Mo3TaS6Se2 in Pm, (001) biaxial strain, ε_∥ = +2%, ε_⊥ = 0; PBE+D3(BJ); strain energy: 11.31 meV atom⁻¹; mean in-plane stress (negative in compression): 4.746 GPa
cubic perovskite sodium metaantimonate; MACE-MPA-0 (machine-learned potential) (remark: without LO-TO splitting); ω_max(Γ): 716 cm^-1
tetragonal barium metatitanate in P4mm; r2SCAN; computed E_g (direct): 2.674 eV; vs experiment: smallest direct gap 3.05 eV (tetragonal, single crystal, 298 K, from k^2 extrapolation, optical absorption edge)
MgSn3Zn2O6 in Pm, -1% biaxial strain in the (001) plane; MACE-MPA-0+D3(BJ) (machine-learned potential); volume per atom: 15.0 A^3/atom
Nb2Hf2C3N in R3m, lattice fixed to that of Hf2Zr2C3N; LDA; density of electronic states g(E) within roughly 0.2 eV on either side of the Fermi level: 0.373 states/eV per atom
zincblende aluminium nitride; PBE; mass per unit volume: 3.189 g cm⁻³; average nearest-neighbour interatomic distance: 1.907 angstrom; a-axis length: 4.403 angstrom; ⟨d⟩ from the Al site to its 4 NNs: 1.907 angstrom; vs experiment: a = 4.38 Å (zincblende, metastable polytype); AlN (P63mc): density 3.23 g/cm³ (298 K)
GaIn3Se3S, free-standing 2D crystal, under an in-plane biaxial strain of +2.4%; PBE; electron affinity χ: 4.45 eV
Zr2Ge2TeO in P4mm; PBE; frequency of the lowest Γ-point optical mode (negative values denote imaginary frequencies): -191.1 cm^-1
Ni6ZrSi6 in P6/mmm; MACE-MPA-0 (machine-learned potential); elastic constant C44: 92.44 GPa; Poisson's ratio (Hill): 0.254; longitudinal wave velocity of the polycrystalline aggregate: 7.140 km/s; S-wave velocity of the polycrystalline material: 4.101 km/s; θ_D from elastic constants: 588.6 K
cadmium metaarsenate in P-31m, (0001) in-plane biaxial strain of +1%; PET-OMAD-S (machine-learned potential); volume per atom: 11.5 A^3/atom; vs experiment: unstrained CdAs2O6 (P-31m): volume 10.91 Å³/atom (293 K, diffraction)
Mg5Hg3S4Se4 in R3m; PBE; volume per atom: 26.4 A^3/atom
rutile-type magnesium difluoride; HSE06@PBE; computed band gap: 9.11 eV; vs experiment: optical gap 11.8 eV (single crystal)
In2GeSiO7 in Cm; r2SCAN; frequency of the lowest Γ-point optical mode (negative values denote imaginary frequencies): 103.8 cm^-1
SnCuBi2 in Pm; PET-MAD-S 1.6 (machine-learned potential) (remark: without LO-TO splitting); ω_max(Γ): 148 cm^-1
NbTaO5 in P2_1/m, +1.12% shear deformation between [100] and [010]; PET-OMat-S (machine-learned potential); strain energy: 0.304 meV atom⁻¹; τ: 0.593 GPa
Fe2OS in C2/m; PBE; total magnetic moment per atom: 0.00 μB/atom
SnTiS4 in P-3m1, at 2 GPa; PBE+D3(BJ); volume per atom: 19.4 A^3/atom
Zr3HfO8 in Amm2, (010) in-plane biaxial strain of +3%; PBE; computed E_g (direct): 4.157 eV
AlGaO3 in R3c; PBE; E_form: -2.41 eV per atom
Ga8SeS7 in P3m1; PET-OMAD-S+D3(BJ) (machine-learned potential); frequency of the lowest Γ-point optical mode (negative values denote imaginary frequencies): 17.55 cm^-1
AlIn3P2N2 in Ima2; PET-MAD-S 1.6 (machine-learned potential); E_form: -0.29 eV per atom
CoNiSi in Pnma; rVV10; computed band gap: 0.00 eV
TiGeO4 in P2_1/c, -4.5% strain along [100], no Poisson relaxation; PBEsol; computed band gap: 1.63 eV
wurtzite InSb in P63mc, +0.5% biaxial strain in the (11-20) plane; PBE; strain energy: 0.372 meV atom⁻¹; mean in-plane stress (negative in compression): 0.343 GPa
GeS, sheet, -1.2% biaxial strain in its plane; PET-MAD-S 1.6 (machine-learned potential); strain energy: 1.828 meV atom⁻¹; mean in-plane stress (σ_xx + σ_yy)/2 (negative in compression): -0.615 N/m
In2SeS in P-6m2, -1.5% axial strain in the [11-20] direction; PBE+D3(BJ); volume per atom: 27.7 A^3/atom
Ni2Pt3Fe5 in P4/mmm, -0.75% axial strain in the [100] direction; PBE; total magnetic moment per atom: 1.63 μB/atom
ε-FeSi in P213, at 6 GPa; PBE; a-axis length: 4.426 angstrom; mass per unit volume: 6.431 g cm⁻³; average nearest-neighbour interatomic distance: 2.271 angstrom; shortest Si–X distance (X in the first shell): 2.271 angstrom; first-shell Si bond distance (max.): 2.743 angstrom; volume change: -2.549 %; vs experiment: FeSi (P213) at ambient pressure: a = 4.482 Å, density 6.1 g/cm³ (300 K)
Cu2NCl in C2; PET-OMAD-S (machine-learned potential) (remark: without LO-TO splitting); ω_max(Γ): 573 cm^-1
SnSi7C8 in Cm; MACE-MPA-0+D3(BJ) (machine-learned potential); volume per atom: 11.0 A^3/atom
rubidium hexachlorotellurate(IV) in Fm-3m; LDA; bulk modulus B_0: 22 GPa
IrAl in P3m1, -1% biaxial strain in the (0001) plane; PBE; a-axis length: 2.834 angstrom; c: 16.59 angstrom; mass per unit volume: 12.62 g cm⁻³; average nearest-neighbour interatomic distance: 2.564 angstrom; shortest Ir–X distance (X in the first shell): 2.530 angstrom; first-shell Ir bond distance (max.): 2.861 angstrom; vs experiment: unstrained IrAl (Pm-3m): density 13.709 g/cm³ (X-ray)